DFT results

CuTaO3 (space group C2/m) | r2SCAN+U | volume 13.8 Å³/atom
RhGe₆₃ (space group P4̄3m, No. 215) | DFT (r2SCAN) | volume 22.8 Å³/atom
Ca2MgO3 (space group P-3m1) | DFT (r2SCAN) | volume 12.2 Å³/atom
Mg₂Ir₅SiB₂ (space group P4/mbm, No. 127) | DFT (r2SCAN) | volume 12.6 Å³/atom [experiment: volume = 12.56 Å³/atom (diffraction)]
Y₇Cu₁₆TiO₃₂ (space group P1, No. 1) | r2SCAN+U | volume 10.7 Å³/atom
CaSc2Au3 (space group P4/mmm) | DFT (r2SCAN) | volume 20.7 Å³/atom
Ho₃Te₂Se₂ (space group C2/m, No. 12) | r2SCAN+rVV10 | volume 28.5 Å³/atom
Ti₁₅WO₃₂ (space group P4̄m2, No. 115) | r2SCANh | volume 11.4 Å³/atom
ThGeO4 (space group I41/amd) | DFT (r2SCAN) | volume 14.4 Å³/atom [experiment: volume = 14.24 Å³/atom (diffraction)]
TiNi7 (space group P-6m2) | DFT (r2SCAN) | volume 11.0 Å³/atom
CsHgSbSe₃ (space group Cmc2₁, No. 36), nonmagnetic calculation | HSEsol | volume 32.0 Å³/atom
K₂SrSnTe₄ (space group P2₁2₁2, No. 18) | r2SCAN+rVV10 | volume 36.7 Å³/atom
BaRhGe₃ (space group I4mm, No. 107) | DFT (r2SCAN) | volume 21.2 Å³/atom
Ca₂P₂S₆ (space group P2₁/c, No. 14) | DFT (r2SCAN) | volume 22.2 Å³/atom
Pd₃Sn₂ (space group Ibam, No. 72) | DFT (r2SCAN) | volume 18.8 Å³/atom
Co8Ni8Si32B (space group P4/mmm), no spin | DFT (r2SCAN) | volume 12.5 Å³/atom
ZrGa₄C₄ (space group P3̄m1, No. 164) | DFT (r2SCAN) | volume 12.4 Å³/atom
BaTi₅O₁₁ (space group P2₁/c, No. 14) | hybrid DFT (HSE06) | volume 11.8 Å³/atom [experiment: volume = 11.77 Å³/atom (diffraction)]
Ba₁₃Nb₁₄O₄₂ (space group P1̄, No. 2) | DFT (r2SCAN) | volume 13.8 Å³/atom
Cu16CoIn7O32 (space group P1) | r2SCAN+U | volume 10.2 Å³/atom
TaTeS (space group P2/m) | DFT (r2SCAN) | volume 24.5 Å³/atom
La₄CoCu₃ (space group Pm, No. 6) | r2SCAN+rVV10 | volume 23.8 Å³/atom
TiFePt2 (space group I4/mmm) | DFT (r2SCAN) | volume 14.4 Å³/atom
LuAg₈Zn₁₆Ga₇S₃₂ (space group I4̄2m, No. 121) | r2SCANh | volume 20.8 Å³/atom